First-principles data

We ran r2SCAN on monoclinic Cr5Te6Se2 (C2/m) and found that its lattice constant a is 12.36 Å, its lattice constant b is 7.805 Å and its lattice constant c is 8.994 Å.

When the Al(Zn) defect in tetragonal Pd2NiZn (P4/mmm) (1 in 8) is calculated with r2SCAN, the lattice constant a is 4.240 Å, the lattice constant c is 2.953 Å, the mean distance from the doped site to its 8 nearest neighbours is 2.560 Å and the change in volume per atom is -0.031 %.

We ran HSE06 on Zn4S3Se (Cm) and found that its lattice constant a is 26.28 Å, its lattice constant b is 3.883 Å and its lattice constant c is 6.726 Å.

When Al substituting for Sn (site 1 of 3) in Sn3Ge11Si2 (P3m1) (1 in 9) is calculated with r2SCAN, the lattice constant a is 4.076 Å, the lattice constant c is 27.03 Å and the change in volume per atom is -1.343 %.

We ran r2SCAN on cubic YRu4P12 (Im-3) and found that its lattice constant a is 8.052 Å. Experiment gives it a = 8.03 Å.

When monoclinic Mn3Ga (P21/m) is calculated with PBEsol (remark: doubtful), the lattice constant a is 5.034 Å, the lattice constant b is 4.143 Å and the lattice constant c is 5.035 Å.

When the P(Se) defect (site 3 of 5) in monoclinic Cd6Se5Te (Pm) (1 in 10) is calculated with r2SCAN, the lattice constant a is 7.510 Å, the lattice constant b is 4.366 Å, the lattice constant c is 10.81 Å, the mean distance from the doped site to its 4 nearest neighbours is 2.519 Å and the change in volume per atom is -1.237 %.

When trigonal Na3Bi (P-3c1) is calculated with r2SCAN, the lattice constant a is 9.404 Å and the lattice constant c is 9.627 Å.

When Ni substituting for Cu in Ti6RhCu (Fmmm) (1 in 4) is calculated with r2SCAN, the lattice constant a is 6.067 Å, the lattice constant b is 6.066 Å, the lattice constant c is 13.60 Å, the mean distance from the doped site to its 8 nearest neighbours is 2.641 Å and the change in volume per atom is -0.364 %.

When a (0001)-oriented film of Mg6Ir2Rh (about 8 Å thick (on the ordered crystal's own axes)) is calculated with PBEsol, the lattice constant a is 4.480 Å, the mean distance to the nearest neighbour is 2.636 Å and the height between the outermost atoms is 7.073 Å.

We ran r2SCAN on the Ga(Sn) defect (site 2 of 2) in monoclinic AgSn2Sb3 (Cc) (1 in 12) and found that its lattice constant a is 7.895 Å, its lattice constant b is 13.75 Å, its lattice constant c is 7.878 Å, its mean distance from the doped site to its 4 nearest neighbours is 2.684 Å and its change in volume per atom is -1.455 %.

When monoclinic MgAu2F8 (P21/c) is calculated with r2SCAN, the lattice constant a is 5.494 Å, the lattice constant b is 5.543 Å and the lattice constant c is 10.70 Å.

When the Si(B) defect in orthorhombic BaBF5 (Pmn21) (1 in 4) is calculated with HSE06, the lattice constant a is 5.028 Å, the lattice constant b is 8.816 Å, the lattice constant c is 4.555 Å, the mean distance from the doped site to its 4 nearest neighbours is 1.666 Å and the change in volume per atom is 3.400 %.

When the Hf(V) defect in tetragonal V4Cr3Ir (P4/mmm) (1 in 16) is calculated with r2SCAN, the lattice constant a is 4.163 Å, the lattice constant c is 5.897 Å, the mean distance from the doped site to its 14 nearest neighbours is 2.777 Å and the change in volume per atom is 1.935 %.

When Bi substituting for Te (next to 2 Cd and 2 Zn) in CdZn3Se2Te2 (Amm2) (1 in 8) is calculated with r2SCAN, the lattice constant a is 4.166 Å, the lattice constant b is 8.598 Å, the lattice constant c is 12.13 Å, the mean distance from the doped site to its 4 nearest neighbours is 2.732 Å and the change in volume per atom is 0.205 %.

When Mn substituting for Hf in cubic Hf3N4 (I-43d) (8.33% Mn) is calculated with PBEsol, the lattice constant a is 6.640 Å, the mean distance from the doped site to its 8 nearest neighbours is 2.290 Å and the change in volume per atom is -0.504 %.